DFT results

crystal; symmetry; system; functional; remark; result; experimental value
Hf3Mg3NiPd5; Cmm2; under an applied pressure of 8 GPa; DFT-HSE06; -; V/N 16.1 Å³ per atom; -
Ga3N8Sc5; Immm; -; BEEF-vdW; -; calculated smallest valence-to-conduction band gap at the same k-point 0.762 eV; -
LaLiSe2; R-3m; -; PBE0-1/3; -; calculated electronic band gap 3.61 eV; -
AlIn3Se4; Pm-3m; -; DFT-HSE06; -; average DOS within approximately ±0.2 eV of the Fermi level 0.394 states/eV per atom; -
AlCuV2; P4/mmm; -; rMS-RPBEl; -; V/N 13.2 Å³ per atom; -
Ti4CuAgAl6; C2/m; -; EAM (force field); doubtful: it relaxed to a cell whose proportions differ from the given one's by over 8%; wavenumber of the lowest-lying optical phonon at the Brillouin zone centre (negative if imaginary) 61.92 cm-1; -
CdI2-type Te2Ti; -; -; HSE06+D3(BJ); -; average DOS within approximately ±0.4 eV of the Fermi level 0.317 states/eV per atom; -
AlCuTe2; I-42d; ε_biax = -2.4% in the (001) plane, all other strains zero; M11; -; calculated smallest valence-to-conduction band gap at the same k-point 6.508 eV; unstrained AlCuTe2 (I-42d): band gap 2.06 eV
GaTi3; Pmmn; -; SCAN+rVV10; -; E_form -0.38 eV atom⁻¹; -
NiTe; R-3m; uniaxial strain ε = +1% along [1-100]; HSE12s+SOC; -; "average DOS within approximately ±0.2 eV of the Fermi level 0.532 states/eV per atom; average Fermi velocity 6.402 10⁵ m/s"; -
CdLi2SSe2SiTe; Cm; +0.8% (001) biaxial strain; DFT-r2SCAN; -; "strain energy Es 0.553 meV atom⁻¹; half-trace of the in-plane stress tensor (compression negative) 0.450 GPa"; -
CdO6SnTe; P312; -; DFT-PBEsol; -; E_form -1.31 eV atom⁻¹; -
AlCuTi2; Amm2; -; DFT-PBEsol; -; "average DOS within approximately ±0.2 eV of the Fermi level 1.223 states/eV per atom; average Fermi velocity 1.906 10⁵ m/s; G_VRH 56.06 GPa; aggregate Young's modulus Y (VRH) 146.5 GPa; free-carrier plasma energy averaged over all directions 3.154 eV; orientation-averaged ρλ product 12.34 10⁻¹⁶ Ω m²"; -
C3Ga4; R-3m; +0.8% (0001) biaxial strain; DFT-HSE06; -; "unit-cell parameter a 3.400 angstrom; c-axis lattice parameter 26.18 angstrom; density ρ 5.987 g/cm³; mean nearest-neighbor separation 2.014 angstrom; smallest first-neighbour distance of gallium 1.978 angstrom; maximum distance from Ga to its first-shell neighbors 2.211 angstrom"; -
CsNbS3; Amm2; -; DFT-PBEsol; without LO-TO splitting; highest phonon wavenumber at q = 0 (without LO–TO splitting) 470 cm-1; -
Mg2Zn2S3Te; Amm2; at 1 GPa; r2SCAN+rVV10; -; V/N 22.8 Å³ per atom; -
Sc3Si; Pm-3m; -; DFT-PBEsol; -; V/N 19.2 Å³ per atom; -
Al4InSb5; Imm2; -; PET-OMAD-S (machine-learned potential); without LO-TO splitting; highest phonon wavenumber at q = 0 (without LO–TO splitting) 319 cm-1; -
Ag2AsO8PSr2; Amm2; -; DFT-PBEsol; -; V/N 14.4 Å³ per atom; -
Ge3SeTe2; P3m1; -; PBE0; -; calculated electronic band gap 1.36 eV; -
AlGeRe; P4/nmm; -; PET-OMAD-S (machine-learned potential); without LO-TO splitting; highest phonon wavenumber at q = 0 (without LO–TO splitting) 403 cm-1; -
FH3K4; I4/mmm; under an applied pressure of 1.5 GPa; HISS; -; calculated electronic band gap 5.35 eV; -
CaF6Pb; Fm-3m; under an applied pressure of 4 GPa; evGW0@PBEsol; -; calculated electronic band gap 8.17 eV; -
C4KNaPt2Rb2; Cm; -; DFT-HSE06; doubtful; harmonic average of the effective mass of holes over crystal directions 0.523 m_0; -
GaIn4Pd; P4/mmm; -; rSCAN; doubtful: it includes the strain energy of another functional's geometry; E_form -0.25 eV atom⁻¹; -
C3CrTaTi; Imm2; -; DFT-PBEsol; doubtful: it relaxed to a cell whose proportions differ from the given one's by over 8%; V/N 9.8 Å³ per atom; -
Al4AsPSb2; R3m; -; DFT-r2SCAN; -; "unit-cell parameter a 4.154 angstrom; c-axis lattice parameter 40.84 angstrom; density ρ 3.734 g/cm³; mean nearest-neighbor separation 2.497 angstrom"; -
GePb9; R3m; -; DFT-r2SCAN; -; wavenumber of the lowest-lying optical phonon at the Brillouin zone centre (negative if imaginary) 13.48 cm-1; -
GeS2Se2Si; Imma; -; SCAN; doubtful; harmonic average of the effective mass of holes over crystal directions 1.088 m_0; -
CaNSb; P2_1/m; -; DFT-HSE06; -; V/N 20.7 Å³ per atom; -
AsBi2Sb5Ti4; Amm2; -; DFT (LDA); -; V/N 20.7 Å³ per atom; -
B4CCl6O; R3m; -; r2SCAN+D3(BJ)-ATM; -; E_form -0.83 eV atom⁻¹; -